{"formula": "Mg₁₀GeBi", "sg": "C2, No. 5", "case": "(001) plane strained biaxially by +1.6%", "xc": "GGA-PBE", "density of states N(E) averaged over approximately E_F ± 0.4 eV [states/eV per atom]": 0.440, "mean in-plane stress (negative in compression) [GPa]": 0.820}
{"formula": "Co", "sg": "Fd3̄m, No. 227", "xc": "GGA-PBEsol", "remark": "doubtful: it includes the strain energy of another functional's geometry", "E − E_hcp [meV per atom]": 252.7}
{"formula": "Li2TaNbS6", "sg": "R-3", "case": "-1.5% uniaxial strain along [0001]", "xc": "GGA-PBEsol", "mean lateral strain ε_lat [%]": 0.546}
{"formula": "Chevrel-phase Mo₆TlS₈", "xc": "SCAN", "density of states N(E) averaged over approximately E_F ± 0.4 eV [states/eV per atom]": 0.573}
{"formula": "GeSnO3", "sg": "Pm-3m", "xc": "HSE06@PBE", "theoretical VBM–CBM gap [eV]": 3.26}
{"formula": "CuAuSb", "sg": "P4/nmm, No. 129", "xc": "PET-OMat-S (machine-learned potential)", "V/N [Å³/atom]": 20.9}
{"formula": "Zn₃In₂Te₆", "sg": "P3m1, No. 156", "xc": "SevenNet-l3i5+D3(BJ) (machine-learned potential)", "c44 [GPa]": 5.57, "polycrystalline Poisson's ratio ν (Hill average)": 0.376}
{"formula": "La₂Sb", "sg": "I4/mmm, No. 139", "case": "(001) plane strained biaxially by -0.8%", "xc": "GGA-PBEsol", "V/N [Å³/atom]": 31.0, "observed": "unstrained La2Sb (I4/mmm): volume 32.32 Å³/atom (diffraction)"}
{"formula": "TiMoN₂", "sg": "P3m1, No. 156", "xc": "GGA-PBEsol", "ΔE_f [eV/atom]": -0.94}
{"formula": "NiAg₃", "sg": "P4/mmm, No. 123", "case": "-0.5% [110] uniaxial strain", "xc": "GGA-PBEsol", "remark": "doubtful", "density of states N(E) averaged over approximately E_F ± 0.2 eV [states/eV per atom]": 0.557}
{"formula": "Ba₂SrCaTi₄O₁₂", "sg": "I4/mmm, No. 139", "case": "(110) plane strained biaxially by -1%", "xc": "PBE0", "theoretical VBM–CBM gap [eV]": 4.13}
{"formula": "CdZnSeTe", "sg": "Pm, No. 6", "case": "(001) biaxial strain, ε_∥ = +2%, ε_⊥ = 0", "xc": "GGA-PBE", "conduction-band effective mass [m₀]": 0.06}
{"formula": "elpasolite Cs2LiYCl6", "sg": "Fm-3m", "case": "-0.8% uniaxial strain along [001]", "xc": "GGA-PBE", "theoretical smallest valence-to-conduction band gap at the same k-point [eV]": 4.939, "observed": "unstrained Cs2LiYCl6 (Fm-3m): band gap 7.5 eV (estimate from optical spectroscopy)"}
{"formula": "Ge3Sn", "sg": "R3m", "case": "+3% uniaxial strain along [11-20]", "xc": "GFN1-xTB (tight binding)", "V/N [Å³/atom]": 26.4}
{"formula": "ordered Cd₀.₅Zn₀.₅O", "sg": "P3m1, No. 156", "case": "(0001) plane strained biaxially by -1.5%", "xc": "GGA-PBE", "V/N [Å³/atom]": 14.2}
{"formula": "ScTaO₄", "sg": "Pc, No. 7", "xc": "LDA", "theoretical smallest valence-to-conduction band gap at the same k-point [eV]": 2.984}